DFT results

formula & space group & case & functional & remark & result & lab value \\
\hline
cubic Lu$_{2}$Ge$_{2}$O$_{7}$ & - & at 600 K & DFT-r2SCAN & - & median mean free path of heat-carrying phonons 17 nm; median v$_{g}$ (heat carriers) 3.5 km/s; median phonon scattering time for heat-carrying modes 3.2 ps & - \\
ScSbSe$_{3}$ & R3m, rhombohedral & hole transport & HSE06+SOC & - & thermopower at 900 K for a doping level of 1e+18 cm⁻³ 562 μV K⁻¹; thermopower at 900 K for a doping level of 1e+19 cm⁻³ 385 μV K⁻¹; thermopower at 900 K for a doping level of 1e+20 cm⁻³ 198 μV K⁻¹; thermopower at 900 K for a doping level of 1e+21 cm⁻³ 54 μV K⁻¹ & - \\
BeGeSb$_{2}$ & I$\bar{4}$2d, tetragonal & - & r2SCAN+SOC & The undoped crystal's own electrons and holes change the coefficient by 10 μV/K or more up to 10¹⁹ per cm³ at 300 K, up to 10¹⁹ at 600 K and up to 10²⁰ at 900 K, and the second set's often at heavier doping and lower temperature too. Those values hang on the gap, and on giving electrons and holes the same relaxation time. r2SCAN usually makes a gap too narrow. HSE06 gives these bands a gap of 0.36 eV & undoped a-axis Seebeck coefficient at 300 K -4 μV K⁻¹; undoped a-axis Seebeck coefficient at 600 K 1 μV K⁻¹; undoped a-axis Seebeck coefficient at 900 K 1 μV K⁻¹; Seebeck tensor component S$_{cc}$ at 300 K without doping 95 μV K⁻¹; Seebeck tensor component S$_{cc}$ at 600 K without doping 92 μV K⁻¹; Seebeck tensor component S$_{cc}$ at 900 K without doping 86 μV K⁻¹ & - \\
ScAuSi & P-6m2 & - & DFT-r2SCAN & - & Δa/a$_{0}$ in percent at a ΔV/V$_{0}$ of 1% 0.24; % change in c per 1% change in cell volume 0.52 & - \\
tetragonal WSi$_{2}$ & - & hole transport & r2SCAN+SOC & The undoped crystal's own electrons and holes change the coefficient by 10 μV/K or more up to 10²⁰ per cm³ at 300 K, up to 10²¹ at 600 K and up to 10²¹ at 900 K, and the second set's often at heavier doping and lower temperature too. Those values, of which some even have their sign reversed, hang on the overlap, and on giving electrons and holes the same relaxation time. HSE06 gives these bands no gap & thermopower at 600 K for a doping level of 1e+18 cm⁻³ -1 μV K⁻¹; thermopower at 600 K for a doping level of 1e+19 cm⁻³ -1 μV K⁻¹; thermopower at 600 K for a doping level of 1e+20 cm⁻³ -1 μV K⁻¹; thermopower at 600 K for a doping level of 1e+21 cm⁻³ 6 μV K⁻¹ & - \\
Sm3RuO7 & Amm2 & - & DFT-r2SCAN & - & maximum phonon wavenumber 763 cm⁻¹; centroid of the phonon DOS 322 cm⁻¹; first-moment Debye temperature 617 K; largest gap in the phonon spectrum 0 cm⁻¹; zero-point vibrational energy (ZPVE) 59.8 meV per atom; constant-volume specific heat capacity at 298 K 0.329 kJ/(kg K) & - \\
Ca$_{3}$GaN$_{3}$ & P6$_{3}$/m, hexagonal & - & DFT-r2SCAN & - & maximum phonon wavenumber 672 cm⁻¹; maximum ω$_{LO}$(Γ) 672 cm⁻¹; centroid of the phonon DOS 307 cm⁻¹; first-moment Debye temperature 588 K; largest gap in the phonon spectrum 103 cm⁻¹; zero-point vibrational energy (ZPVE) 57.0 meV per atom & - \\
SrBiO$_{2}$Br & Cmcm, orthorhombic & - & DFT-r2SCAN & - & cell volume per atom 21 Å^3/atom & volume 20.88 Å³/atom (diffraction) \\
ZrRhSb & F-43m & - & HSE06+SOC & - & intrinsic conductivity per unit relaxation time (σ/τ) at T = 900 K 0.0016 ×10¹⁸ per Ω m s & - \\
alpha-SrTa$_{2}$O$_{6}$ & - & - & DFT-r2SCAN & - & band center of the strongest IR absorption 553 cm⁻¹; I$_{IR}$ of the strongest band 1816 km/mol; sum of IR intensities 13594 km/mol; wavenumber of the highest-lying longitudinal polar phonon 900 cm⁻¹ & - \\
Ca$_{2}$InGaS$_{5}$ & Cmc2$_{1}$, orthorhombic & - & DFT-r2SCAN & - & refractive index n$_{a}$ (E ∥ a) 2.445; refractive index for light polarized along the b axis 2.370; refractive index n$_{c}$ (E ∥ c) 2.398 & - \\
rhombohedral ErOF & - & at 600 K & DFT-r2SCAN & - & κ$_{ph}$ ∥ a 3.7 W/mK; phonon thermal conductivity along b 3.7 W/mK; c-axis lattice thermal conductivity 2.6 W/mK & - \\